* monoclinic HgMg2O3 (C2/m): PBEsol volume per atom 11.8 Å^3/atom
* monoclinic CdHg2STe2 (Cm): HSE06 calculated minimum direct band gap 0.356 eV, harmonic average of the effective mass of holes over crystal directions 0.091 m_e
* orthorhombic Cd3PbSe4 (Pmmm): r²SCAN+SOC mean density of states in a window of roughly ±0.2 eV centred on EF 0.096 states/eV per atom
* tetragonal Al2ScZr3 (P-4m2): AM05 volume per atom 20.8 Å^3/atom
* trigonal GeInLaSi (P3m1): MACE-MPA-0 (machine-learned potential) formation energy -0.43 eV/atom
* rhombohedral dibismuth triselenide (R-3c): rSCAN calculated minimum direct band gap 1.287 eV [experimental value: Bi2Se3 (tetradymite type, R-3m): band gap 0.28 eV]
* monoclinic Ag2Rb2S4Th (C2/m): PBEsol incompressibility 38 GPa
* rhombohedral MgS4Sc2 (R3m): LDA volume per atom 21.7 Å^3/atom [experimental value: MgS4Sc2 (Fd-3m): volume 21.43 Å³/atom (diffraction)]
* orthorhombic CsCuSe (Cmcm): HSE06 formation energy -0.88 eV/atom
* Cd2HgZnSTe3 (Amm2): LDA volume per atom 29.6 Å^3/atom
* trigonal GeSSe5Sn2 (P3m1): r²SCAN (remark: doubtful) average ε∞ 9.991, orientationally averaged refractive index in the long-wavelength limit 3.161
* tetragonal Ga3Ti4W (P4/mmm): PBEsol calculated electronic band gap 0.00 eV
* monoclinic HfNZr2 (C2), +1% uniaxial strain along [100]: MACE-MPA-0 (machine-learned potential) (remark: without LO-TO splitting) ω_max(Γ) 469 cm⁻¹
* trigonal Mn2O6Zr (P-31m), at 5 GPa: HSE06 (remark: not the ground state) maximum spin magnetic moment on a single atom 2.688 μB
* tetragonal Si7Sn3 (I-4m2): SevenNet-0 (machine-learned potential) lowest optical phonon frequency at Γ (imaginary shown as negative) 36.53 cm⁻¹
* orthorhombic BRh2 (Pnnm): r²SCAN calculated electronic band gap 0.00 eV
* RuNi3Al4 (P4/mmm): PBEsol (remark: without LO-TO splitting) ω_max(Γ) 389 cm⁻¹
* Au5Sn (R32): OFR2 mean density of states in a window of roughly ±0.2 eV centred on EF 0.274 states/eV per atom
* tetragonal Cd2GeP4Si (I-4): LDA volume per atom 20.9 Å^3/atom
* RuPdSi (F-43m): PBEsol mean density of states in a window of roughly ±0.2 eV centred on EF 0.682 states/eV per atom, average Fermi velocity 5.196 10⁵ m/s, G_VRH 68.13 GPa, E_VRH 184.8 GPa, elastic stiffness c11 389.2 GPa, elastic stiffness c12 127.3 GPa
* cubic HfRe (Pm-3m): SevenNet-0 (machine-learned potential) (remark: without LO-TO splitting) ω_max(Γ) 108 cm⁻¹
* Rb2LiSb (F-43m): optB88-vdW volume per atom 33.7 Å^3/atom
* orthorhombic AsMo2P (Pmn2_1): PBEsol formation energy -0.48 eV/atom
* trigonal CsF6HgY (P312), +2% uniaxial strain along [0001]: r²SCAN (remark: without LO-TO splitting) ω_max(Γ) 445 cm⁻¹
* cubic copper(I) tetracyanoborate (P-43m), -1.2% biaxial strain in the (111) plane: PBEsol strain-induced change in total energy 0.737 meV/atom, avg. in-plane stress (+ = tension) -0.613 GPa
* Cs3RbAu2AsP (Pm): r²SCAN+D3(BJ) (remark: doubtful) average ε∞ 6.216, orientationally averaged refractive index in the long-wavelength limit 2.493
* monoclinic calcium metatantalate (C2/m): HSE06 formation energy -3.12 eV/atom
* orthorhombic AlIrMoW (Pmmm): r²SCAN volume per atom 14.8 Å^3/atom
* cubic CHf8N (Fm-3m): SevenNet-l3i5 (machine-learned potential) volume per atom 18.6 Å^3/atom
* tetragonal Co4Ga3Ge (P4/mmm), +0.5% uniaxial strain along [110]: HSE06 (remark: doubtful) strain-induced change in total energy 0.179 meV/atom, longitudinal stress in uniaxial tension (+) or compression (−) 0.924 GPa
* rhombohedral rhenium diboride (R-3m), +1.6% biaxial strain in the (10-10) plane: HSE06 calculated electronic band gap 0.00 eV
* monoclinic Bi2Se2Te (Cm): rVV10 volume per atom 31.9 Å^3/atom [experimental value: Bi2Se2Te (R-3m): volume 29.43 Å³/atom (diffraction)]